| crystal | space group | system | functional | result | observed |
|---|---|---|---|---|---|
| Fr2AsOF5 | I4mm | -0.8% uniaxial strain along [110] | HSE06 hybrid DFT | calculated bandgap 5.18 eV | - |
| cubic FeZrF$_{6}$ | Fm$\bar{3}$m | - | r2SCAN meta-GGA | volume per atom 16.7 Å³/atom | - |
| PbMgYTaO6 | F-43m | - | DFT (PBEsol) | volume per atom 12.3 Å³/atom | - |
| orthorhombic RhInCu$_{2}$ | Pmm2 | - | r2SCAN meta-GGA | ρ$_{calc}$ 9.907 g/cc; avg. NN distance r$_{NN}$ 2.613 Å; a-axis length 2.856 Å; unit-cell parameter b 8.540 Å; unit-cell edge length c 4.739 Å; ⟨d$_{NN}$⟩ (In site, 12-fold coordination) 2.757 Å | - |
| Ti2Fe2Co2AlGa | P-4m2 | - | DFT (PBEsol) | single-crystal elastic constant C33 377.4 GPa; single-crystal elastic constant C44 133.1 GPa; ν (Hill average) 0.245; v$_{L}$ (polycrystal) 7.186 km/s; polycrystalline shear wave velocity 4.176 km/s; elastic Debye temperature θ$_{D}$ 606.3 K | - |
| Be4Zn2Se5Te | P3m1 | +0.5% biaxial strain in the (0001) plane | r2SCAN meta-GGA | strain energy per atom 0.445 meV/atom; avg. in-plane stress (+ = tension) 0.777 GPa | - |
| monoclinic C$_{6}$HBr$_{2}$N$_{3}$O$_{6}$ | C2 | at 3 GPa | HSE06+D3(BJ) | volume per atom 12.3 Å³/atom | C6HBr2N3O6 (C2) at ambient pressure: volume = 14.61 Å³/atom (296 K, diffraction) |
| rhombohedral MgSc$_{2}$SiS$_{6}$ | R$\bar{3}$ | - | SevenNet-0 (machine-learned potential) | heat of formation -1.29 eV per atom | - |